Calculated properties

TaTi2Se6 (space group C2/m), -1.2% biaxial strain in the (001) plane
functional: HSE06+D3(BJ)
volume per atom: 20.6 A^3/atom

Ti4CoNi3 (space group P-1), P-1 order with 50% unlike pairs
functional: r2SCAN+rVV10
volume per atom: 13.2 A^3/atom

montroydite (HgO) (space group Pnma), -2.4% biaxial strain in the (010) plane
functional: PET-OMat-S+D3(BJ) (machine-learned potential)
volume per atom: 16.5 A^3/atom
experimental value: unstrained HgO (Pnma): volume 16.07 Å³/atom (diffraction)

BeSeTe2Zn2 (space group Imm2, No. 44)
functional: HSE06 hybrid DFT
volume per atom: 24.6 A^3/atom

AgC2KN2 (space group R-3m, No. 166)
functional: PET-OMAD-S (machine-learned potential)
volume per atom: 23.6 A^3/atom
experimental value: AgC2KN2 (P-31c): volume 23.02 Å³/atom (diffraction)

PbSnSe2 (space group Amm2)
functional: DFT-LDA
volume per atom: 25.8 A^3/atom

AsGa6NP4 (space group P3m1, No. 156)
functional: r2SCAN meta-GGA
volume per atom: 19.1 A^3/atom

orthorhombic dibismuth triselenide (space group Pnma, No. 62), -1.5% equibiaxial strain in (001)
functional: GGA-PBEsol
volume per atom: 26.9 A^3/atom
experimental value: unstrained Bi2Se3 (Pnma): volume 28.11 Å³/atom (diffraction)

Co4RuNi (space group P-6m2)
functional: GGA-PBEsol
volume per atom: 11.0 A^3/atom

Mo3S2Te4 (space group P3m1, No. 156), P = 4.5 GPa
functional: rev-vdW-DF2
volume per atom: 21.4 A^3/atom

y-YPS, -1% equibiaxial strain in (010)
functional: r2SCAN meta-GGA
volume per atom: 12.7 A^3/atom
experimental value: unstrained Y2Si2O7 (P21/m): volume 12.79 Å³/atom (diffraction)

MgCd3ZnS3Se2 (space group Cm), Cm order with 37% unlike pairs
functional: HSE06 hybrid DFT
volume per atom: 25.1 A^3/atom

Cr3Si-type triniobium aluminide, -1.5% [001] uniaxial strain
functional: r2SCAN+SOC
volume per atom: 17.4 A^3/atom

Bi3Se4 (space group R-3m)
functional: GFN1-xTB (tight binding)
remark: doubtful: it relaxed to a cell whose proportions differ from the given one's by over 8%
volume per atom: 25.8 A^3/atom
experimental value: volume 29.67 Å³/atom (diffraction)

SSe5Sn3 (space group Cm, No. 8)
functional: DFT-LDA
volume per atom: 24.0 A^3/atom

Ca2W2N5 (space group C2/m)
functional: GGA-PBEsol
volume per atom: 14.4 A^3/atom

NbPd5Si (space group P4/mmm)
functional: r2SCAN+D3(BJ)-ATM
volume per atom: 15.2 A^3/atom

InGaAsSb (space group P4/mmm), at 1.5 GPa
functional: GGA-PBEsol
volume per atom: 22.7 A^3/atom

Co2GeTi (space group P4_2/mmc, No. 131)
functional: GGA-PBEsol
volume per atom: 12.2 A^3/atom

lithium rubidium molybdate (space group P6_3, No. 173)
functional: PET-OMat-S (machine-learned potential)
volume per atom: 18.8 A^3/atom

BiIn2Ni3 (space group P6_3/mmc, No. 194)
functional: GGA-PBEsol
volume per atom: 17.6 A^3/atom

Ti3Pt2NiSi3 (space group Cm)
functional: r2SCAN meta-GGA
volume per atom: 16.0 A^3/atom

Hf6InPbZn4 (space group I4/mmm, No. 139), +2% equibiaxial strain in (001)
functional: HSE06 hybrid DFT
volume per atom: 19.9 A^3/atom

CdCs2F6Zn (space group P4/mmm, No. 123), P = 3 GPa
functional: r2SCAN meta-GGA
volume per atom: 16.0 A^3/atom